{"compound": "Ni2SiGe", "space_group": "Fm-3m, #225", "system": "at 12 GPa", "method": "r²SCAN", "remark": "without LO-TO splitting", "highest-frequency Γ mode without LO–TO splitting [cm-1]": 264}
{"compound": "VTe2", "space_group": "Pnnm, #58", "system": "on the lattice of MnTe2", "method": "GGA-PBEsol", "average distance from each atom to its closest neighbor [angstrom]": 2.523, "average distance from the V site to its 6 nearest neighbors [angstrom]": 2.568}
{"compound": "Ba3Pb2Si2", "space_group": "Immm", "method": "r²SCAN", "N(E) within ~0.2 eV of EF [states/eV per atom]": 0.640}
{"compound": "Sc5SeS4", "space_group": "Immm, #71", "method": "HSEsol", "calculated energy gap [eV]": 0.00}
{"compound": "Mn5CoNi", "space_group": "R3m", "method": "GGA-PBEsol", "volume per atom [Å^3/atom]": 10.3}
{"compound": "Hf2SnSe6", "space_group": "C2/m, #12", "system": "+1.8% shear strain between [010] and [100]", "method": "r2SCAN+rVV10", "energy relative to the unstrained structure [meV atom⁻¹]": 0.579, "σ_shear [GPa]": 0.394}
{"compound": "CH3F2NOS", "space_group": "P-1, #2", "method": "r2SCAN+D4", "CBM effective mass [m_e]": 1.06}
{"compound": "SNF", "space_group": "P-421c", "system": "at 3 GPa", "method": "r2SCAN+D3(BJ)", "length of lattice vector a [angstrom]": 8.767, "cell length c [angstrom]": 3.927, "volumetric mass density [g/cm³]": 2.864, "average distance from each atom to its closest neighbor [angstrom]": 1.573, "smallest first-neighbour distance of nitrogen [angstrom]": 1.539, "longest N bond length in the first coordination shell [angstrom]": 1.641, "measured": "SNF (P-421c) at ambient pressure: density = 2.326 g/cm³; SNF (P-421c) at ambient pressure: a = 9.193, c = 4.299 Å (structure refinement)"}
{"compound": "Sc4Bi3Se", "space_group": "Cmmm, #65", "system": "at 4.5 GPa", "method": "r²SCAN", "longest Sc bond length in the first coordination shell [angstrom]": 2.965, "ΔV/V0 [%]": -5.749}
{"compound": "BaLaAuTe3", "space_group": "Cmcm, #63", "method": "GGA-PBEsol", "volume per atom [Å^3/atom]": 32.4}
{"compound": "Cs2TaCl4I2", "space_group": "I4/mmm, #139", "method": "HISS+SOC", "remark": "doubtful: the average over energy may be far from the value at the Fermi level itself, and can even change the other way", "N(E) within ~0.2 eV of EF [states/eV per atom]": 0.549}
{"compound": "BaCeCo2O6", "space_group": "P4/mmm", "method": "MS-PBEl", "calculated smallest direct gap [eV]": 0.411}
{"compound": "C14H24Sn2", "space_group": "C2/m, #12", "method": "rVV10", "volume per atom [Å^3/atom]": 10.7}
{"compound": "Sr2MnNbO6", "space_group": "I4/m, #87", "method": "MACE-MPA-0 (machine-learned potential)", "remark": "without LO-TO splitting", "highest-frequency Γ mode without LO–TO splitting [cm-1]": 745}
{"compound": "TaCo4Al3", "space_group": "P4/mmm", "method": "HSE", "calculated energy gap [eV]": 0.00}
{"compound": "D019 MoCo3", "space_group": "P63/mmc, #194", "system": "+1% biaxial strain in the (0001) plane", "method": "r²SCAN", "N(E) within ~0.2 eV of EF [states/eV per atom]": 0.699, "spin polarization ratio near the Fermi energy [%]": 21.74, "largest on-site spin moment [μB]": 0.833}
{"compound": "NiSi2P3", "space_group": "Cc, #9", "method": "AM05", "volume per atom [Å^3/atom]": 17.1}
{"compound": "Ni5Ag3", "space_group": "Fmmm", "method": "r²SCAN", "length of lattice vector a [angstrom]": 5.329, "cell parameter along the b axis [angstrom]": 7.327, "cell length c [angstrom]": 10.72, "volumetric mass density [g/cm³]": 9.790, "average distance from each atom to its closest neighbor [angstrom]": 2.536, "smallest first-neighbour distance of nickel [angstrom]": 2.475}
{"compound": "stannite-type CuMn2InSe4", "space_group": "I-42m, #121", "system": "+1% uniaxial strain along [110], other dimensions held", "method": "HSE", "net magnetic moment μ [μB/atom]": 0.00}
{"compound": "Zr3Co2Cu", "space_group": "P4/mmm, #123", "method": "GGA-PBEsol", "N(E) within ~0.2 eV of EF [states/eV per atom]": 0.955}
{"compound": "In3GaP4", "space_group": "Amm2", "system": "+0.75% biaxial strain in the (001) plane", "method": "GGA-PBEsol", "min. optical phonon freq. at Γ (imag. as negative) [cm-1]": 52.78}
{"compound": "ZrFeBC", "space_group": "P4/nmm, #129", "method": "MS2", "remark": "not the ground state; doubtful: it includes the strain energy of another functional's geometry", "enthalpy of formation [eV atom⁻¹]": -0.56}
{"compound": "HfTi2Cr2N5", "space_group": "R3m", "system": "R3m order with 10% unlike pairs", "method": "HSE", "remark": "not the ground state", "net magnetic moment μ [μB/atom]": 0.46}
{"compound": "Cr2TiNbN4", "space_group": "Cm", "method": "r²SCAN", "volume per atom [Å^3/atom]": 9.6}
{"compound": "Sr3AsClBr2", "space_group": "P4/mmm, #123", "system": "+1% biaxial strain in the (001) plane", "method": "LAK", "harmonic average of the effective mass of holes over crystal directions [m_e]": 0.457, "energy relative to the unstrained structure [meV atom⁻¹]": 1.637, "average in-plane stress (σxx + σyy)/2 (tensile > 0) [GPa]": 0.879}
{"compound": "MgCl2", "space_group": "Fm-3m, #225", "method": "r2SCAN+D3(BJ)", "volume per atom [Å^3/atom]": 20.8, "measured": "MgCl2 (P-3m1): volume = 22.68 Å³/atom (diffraction)"}
{"compound": "Ir4Mn", "space_group": "C2/m", "system": "at 8 GPa", "method": "rMS-RPBEl", "net magnetic moment μ [μB/atom]": 0.00}
{"compound": "LiFeI4", "space_group": "P2/m, #10", "system": "spins alternating (001) planes", "method": "rev-vdW-DF2", "remark": "doubtful: a label or description may not fit the structure that was computed", "net magnetic moment μ [μB/atom]": 0.00}
{"compound": "HfTiSi4C6", "space_group": "Cm, #8", "method": "HSE", "calculated energy gap [eV]": 1.51}
{"compound": "HfFe2Ge", "space_group": "Fm-3m, #225", "method": "SevenNet-0 (machine-learned potential)", "bulk modulus B [GPa]": 180}
{"compound": "Mn3FePt4", "space_group": "P4/mmm", "method": "HSE", "remark": "not the ground state; doubtful: the cell isn't fully relaxed", "volume per atom [Å^3/atom]": 15.1}
{"compound": "Ca8Ni3Pt", "space_group": "Pm, #6", "system": "-1.6% uniaxial strain along [001]", "method": "r²SCAN", "volume per atom [Å^3/atom]": 29.1}